First-principles data

V2Rh6B in Fm-3m was studied in r2SCAN, where its ρ_calc equals 10.26 g/cm³, its signed distance to the hull of all other phases (positive above) equals 77 meV atom⁻¹, its E_coh equals 5.73 eV per atom and its D(E_F) equals 1.00 per eV per atom.
Mn2IBrCl2 in R3m was studied in r2SCAN+rVV10, where its enthalpy of formation equals -1.31 eV per atom.
Within r2SCAN+rVV10, RbK3Pt2C4 in P21/m is found to have a ρ_calc of 4.45 g/cm³, a signed distance to the hull of all other phases (positive above) of 4 meV atom⁻¹ and an E_coh of 4.80 eV per atom.
cubic perovskite barium ruthenium trioxide in Pm-3m was studied in r2SCAN, where its ρ_calc equals 7.35 g/cm³, its signed distance to the hull of all other phases (positive above) equals 28 meV atom⁻¹, its E_coh equals 5.39 eV per atom and its D(E_F) equals 0.25 per eV per atom.
Within r2SCAN+rVV10, AgVP2Se6 in P1 is found to have a calculated band gap of 0.51 eV.
Within r2SCAN+rVV10, Rb3As7 in Cc is found to have an average volume per atom of 34.4 A^3/atom. As measured, Rb3As7 (P21/c) has a volume of 33.38 Å³/atom (diffraction).
Within r2SCAN+rVV10, EuBi3O4Br4 in P4mm (remark: the magnetic order is undecided) is found to have a net spin moment of 0.50 μB/atom.
Within r2SCAN+D3, MgVO2(OH)2 in P21212 is found to have a largest site-resolved magnetic moment of 0.84 μB, a magnetic polarization J of 0.18 T and an E(lowest non-FM order) − E(FM) of 0.0 meV per magnetic atom.
Sc2OTe2 in I4/mmm was studied in r2SCAN+rVV10, where its enthalpy of formation equals -2.07 eV per atom.
Ag2HgS2 in P21/c was studied in HSE06, where its calculated band gap equals 1.59 eV.
LuMn2C2 in P-3m1 was studied in r2SCAN, where its enthalpy of formation equals -0.28 eV per atom.
Within r2SCAN+rVV10, YCl3 (yttrium trichloride) in C2/m is found to have a calculated band gap of 5.02 eV.